DFT results

DFT (r2SCAN) gives hexagonal NiSe in P63/mmc a computed band-gap energy of 0.22 eV. hybrid DFT (HSE06) gives CaBi2O4 in No. 12 a computed band-gap energy of 3.82 eV. hybrid DFT (HSE06) gives Ba4MgTiNb2O12 in No. 166 a computed band-gap energy of 3.87 eV. hybrid DFT (HSE06) predicts that lead silicofluoride in No. 2 has a computed band-gap energy of 7.59 eV. hybrid DFT (HSE06) predicts that LiCu4B10C10N10I5 in No. 1 has a computed band-gap energy of 0.80 eV. r2SCAN+U gives Mo2O4(P2O7) in Cc a computed band-gap energy of 2.54 eV. DFT (r2SCAN) gives PdPt4S5 in No. 66 a computed band-gap energy of 0.47 eV. hybrid DFT (HSE06) predicts that Cs5SnAs2P in No. 14 has a computed band-gap energy of 1.17 eV. G0W0 with spin-orbit coupling predicts that chalcopyrite zinc germanium dinitride has a computed band-gap energy of 3.15 eV. As measured, ZnGeN2 (Pna21) has a band gap of 3.2 eV. an optimally tuned hybrid with spin-orbit coupling predicts that AgAl2SbTe2 in I-4m2 has a computed band-gap energy of 1.48 eV. r2SCANh gives γ-tristrontium tungstate a computed band-gap energy of 4.39 eV. hybrid DFT (HSE06) gives VIrGe in No. 216 a computed band-gap energy of 1.25 eV. hybrid DFT (HSE06) predicts that TiMoRuTe in No. 129 has a computed band-gap energy of 0.00 eV. r2SCAN+rVV10 predicts that rhombohedral Sb2Te3 in R-3m has a computed band-gap energy of 0.29 eV. In the lab, Sb2Te3 (R-3m) shows a band gap of 0.3 eV (300 K). hybrid DFT (HSE06) gives AgMgF5 in Imma a computed band-gap energy of 3.45 eV. hybrid DFT (HSE06) gives LuN in Fm-3m a computed band-gap energy of 0.85 eV. Experiment gives LuN (Fm-3m) a band gap of 1.6 eV (rock-salt). DD-RSH-CAM with spin-orbit coupling predicts that Ca4Sb2S in No. 122 has a computed band-gap energy of 1.74 eV. hybrid DFT (HSE06) gives AgCuHgSiTe4 in No. 82 a computed band-gap energy of 1.09 eV. hybrid DFT (HSE06) gives lanthanum sesquioxide in No. 167 a computed band-gap energy of 5.21 eV. In experiments on La2O3 (P-3m1), the band gap is 5.4 eV (single crystal, optical absorption edge). hybrid DFT (HSE06) predicts that CuB3S4 in No. 12 has a computed band-gap energy of 2.34 eV. r2SCAN+D4 predicts that Hf2AsSe2 in No. 166 has a computed band-gap energy of 0.00 eV. hybrid DFT (HSE06) predicts that BaMg4SnSb2 in No. 166 has a computed band-gap energy of 0.69 eV. r2SCAN+rVV10 gives Na2InAlTe4 in No. 82 a computed band-gap energy of 2.20 eV. DFT (r2SCAN) predicts that lithium nitrate in No. 167 has a computed band-gap energy of 3.65 eV.